Formula, Space group, Case, Functional, Remark, Result, experiment
wurtzite ZnTe, -, -, Boltzmann equation in r2SCAN+rVV10, -, "proportion of κ_L due to wave-like phonon tunnelling at room temperature (Boltzmann equation, r2SCAN) 0.25 %; max/min LTC anisotropy at room temperature (DFT-r2SCAN + BTE) 1.03; lowest principal lattice thermal conductivity at room temperature from the phonon Boltzmann equation with r2SCAN force constants 16.79 W/m-K; mean relative phonon linewidth at room temperature (BTE, r2SCAN) 1.01 %; average lattice thermal conductivity at room temperature (r2SCAN+rVV10) 16.9 W/m-K", ZnTe (F-43m): thermal conductivity = 18 W/(m K) (300 K)
Hf2InC MAX phase, P63/mmc, -, G0W0@r2SCAN, -, inelastic lifetime τ of 2 eV electrons in the G0W0 approximation 10.2 fs; λ_IMFP of electrons at an energy of 2 eV (G0W0) 6.1 nm; λ_IMFP of electrons at an energy of 5 eV (G0W0) 1.0 nm; G0W0 quasiparticle lifetime of holes 2 eV below the Fermi level 6.7 fs; hole IMFP at 2 eV (G0W0) 2.5 nm, -
ZnCdTeS, "R3m, no. 160", -, r2SCAN+rVV10, -, "r2SCAN phonon thermal conductivity in the a direction at room temperature from Boltzmann transport theory 11.26 W/m-K; lattice thermal conductivity along the b axis at room temperature (BTE, r2SCAN) 11.26 W/m-K; lattice thermal conductivity along [001] at room temperature obtained by solving the BTE with r2SCAN force constants 8.01 W/m-K; Λ at κ_cum/κ_L = 0.5 (r2SCAN phonon BTE, 300 K) 122.6 nm; isotropic average of the lattice thermal conductivity tensor at room temperature without isotopic disorder (phonon Boltzmann equation, r2SCAN meta-GGA) 10.57 W/m-K; four-phonon scattering rate of heat-carrying phonons normalized to their total rate at room temperature (Boltzmann equation, r2SCAN functional) 24.7 %", -
double perovskite NbInBa2O6, -, -, DFT-r2SCAN, -, theoretical density 6.70 g/cm^3; formation energy with respect to competing phases -61 meV per atom; energy of cohesion 5.90 eV per atom, -
chalcopyrite-type ZnGeP2, -, (100)-oriented surface, r2SCAN+rVV10, -, surface energy per unit area 1.1 J/m^2, -
zircon VGdO4, -, -, DFT-r2SCAN, -, "maximum on-site magnetic moment 6.88 μB; saturation magnetic polarisation J_s 0.00 T; lowest energy among non-FM spin configurations, referenced to FM -1 meV per magnetic atom", -
Ni12Mn3Ta, "Im-3m, no. 229", "double counting: fixed, bands: r2scan, kelvin: 600", r2SCAN+DMFT at 600 K with a fixed double counting, -, relative resistivity variation (assumed scattering rate 1/τ → 0.1/τ) 23 %; electronic thermal conductivity κ_e in the paramagnetic state at 600 K from DMFT 13.9 W/m-K, -
ScZnCsS3, "Cmcm, no. 63", -, r2SCAN+rVV10, -, volume 25 Å^3/atom, -
Fe9O10, "P-1, no. 2", -, r2SCAN+U, -, formation enthalpy -1.5 eV per atom, -
La3PbC, Pm-3m, -, r2SCAN+rVV10, -, lowest plasma frequency ω_p along any direction 2.94 eV; intraband plasma frequency maximised over crystal directions 2.94 eV; a-axis plasma energy ħω_p 2.94 eV; b-axis plasma frequency 2.94 eV; plasma frequency along the c axis 2.94 eV; rms Fermi velocity 4.38 10⁵ m/s, -
AlYC, "Cmcm, no. 63", (150)-oriented surface, DFT-r2SCAN, -, work function φ 3.5 eV, -
PdZrSi, "Pnma, no. 62", -, G0W0@r2SCAN, -, inelastic lifetime τ of 2 eV electrons in the G0W0 approximation 7.6 fs; λ_IMFP of electrons at an energy of 2 eV (G0W0) 2.1 nm; λ_IMFP of electrons at an energy of 5 eV (G0W0) 0.5 nm; G0W0 quasiparticle lifetime of holes 2 eV below the Fermi level 7.1 fs; hole IMFP at 2 eV (G0W0) 2.3 nm, -
AlCuTeS, "Cc, no. 9", -, perturbation theory (r2SCAN), -, ε_∞ (AMSET input) 7.5, -
NbZrSi, "I4/mmm, no. 139", spin-orbit: if heavy, DFT-r2SCAN, -, "logarithmic average phonon frequency ω_log 21.4 meV; electron–phonon coupling constant times mean square phonon energy (r2SCAN, including any spin–orbit correction) 221 meV²", -
La4GeTe3, "Cmmm, no. 65", -, r2SCAN+rVV10, -, difference in reflectivity between polarization directions at a wavelength of 555 nm 3 points, -
GaBe2CuTe4, "I-42m, no. 121", -, phonons at Γ and the response to a field (r2SCAN+rVV10), -, static dielectric constant ε_s (AMSET input) 10.2; effective polar-mode energy E_po 35 meV, -
Mn6La2SrGe6, "I4/mmm, no. 139", -, r2SCAN+DMFT at 600 K with a fixed double counting, -, "light transmittance τ_v (metal film, thickness 10 nm, DMFT) 28 %; paramagnetic gap from the DMFT optics calculation 0.0 eV; ratio of DMFT to DFT optical spectral weight up to 0.5 eV 71 %; optical absorption coefficient α at λ = 5000 nm (DMFT) 17.0 per μm; reflectivity at 5000 nm (DMFT) 75 %; share of incident solar energy absorbed by a flat surface in DMFT 50.3 %", -
half-Heusler NiScSb, -, -, DFT-r2SCAN, -, "r2SCAN phonon thermal conductivity in the a direction at room temperature from Boltzmann transport theory 14.39 W/m-K; lattice thermal conductivity along the b axis at room temperature (BTE, r2SCAN) 14.39 W/m-K; lattice thermal conductivity along [001] at room temperature obtained by solving the BTE with r2SCAN force constants 14.39 W/m-K; Λ at κ_cum/κ_L = 0.5 (r2SCAN phonon BTE, 300 K) 45.0 nm; isotropic average of the lattice thermal conductivity tensor at room temperature without isotopic disorder (phonon Boltzmann equation, r2SCAN meta-GGA) 14.86 W/m-K; four-phonon scattering rate of heat-carrying phonons normalized to their total rate at room temperature (Boltzmann equation, r2SCAN functional) 4.3 %", "thermal conductivity = 8.1 W/(m K) (295 K, measured total)"
MnScGe, "P-62m, no. 189", -, DFT-r2SCAN, -, formation enthalpy -0.7 eV per atom, -
MgAc2O2, "I4/mmm, no. 139", -, DFT-r2SCAN, -, volume 28 Å^3/atom, -
Be2La2O5, "C2/c, no. 15", (112)-oriented surface, DFT-r2SCAN, -, valence band maximum below the vacuum level 5.6 eV, -
CdGa2Te4, I-4, temperature: 300, "Boltzmann equation in PET-MAD, on a structure that the potential relaxed and DFT didn't", -, "off-diagonal share of the lattice thermal conductivity at room temperature in an MLIP-based BTE calculation 0.98 %; Γ_4ph/Γ_total of heat-carrying modes (300 K, BTE, ML potential) 9.6 %; Λ_50 at room temperature (phonon BTE, MLIP) 89.9 nm; MLIP lattice thermal conductivity in the a direction at room temperature from the phonon BTE 3.41 W/m-K; lattice contribution to the thermal conductivity along b at room temperature (Boltzmann transport, ML interatomic potential) 3.41 W/m-K; c-axis κ_lat at room temperature from Boltzmann transport with a machine-learned force field 4.13 W/m-K", -
Rh2CaO4, "Pnma, no. 62", -, "r2SCAN0, of the electrons alone, at long wavelengths", -, birefringence 0.179; n 2.391, -
Sb2S3, "Pnma, no. 62", -, "MPB, on r2SCAN with the gap of HSE06", the shortest wavelength that was tried, minimum wavelength for anomalous GVD in a waveguide 819 nm, -
ZrBaTe3, "Pnma, no. 62", -, DFT-r2SCAN, -, magnetic moment 0.0 μB per atom, -
SrScO4B, "Pnma, no. 62", -, DFT-r2SCAN, -, modulus of rigidity 46 GPa; Young modulus 123 GPa, -
MnNaRb2F6, "I4/mmm, no. 139", -, DFT-r2SCAN, -, volume 15 Å^3/atom, volume = 15.15 Å³/atom (diffraction)
La2CaSb2, "P4/mbm, no. 127", (100)-oriented surface, r2SCAN+rVV10, -, surface energy per unit area 0.9 J/m^2, -
SnCdAsP, "I2_12_12_1, no. 24", (211)-oriented surface, DFT-r2SCAN, -, surface energy per unit area 0.7 J/m^2, -
B2 CuSc, -, -, DFT-r2SCAN, -, modulus of rigidity 45 GPa; Young modulus 116 GPa, -
MoMg3O6, "R3, no. 146", -, r2SCAN+rVV10, -, theoretical density 4.25 g/cm^3; formation energy with respect to competing phases 30 meV per atom; energy of cohesion 5.54 eV per atom, -
ZrLu2O5, "Cmcm, no. 63", -, DFT-r2SCAN, -, highest principal lattice thermal conductivity (LTC) at room temperature from an r2SCAN phonon BTE calculation 13.90 W/m-K, -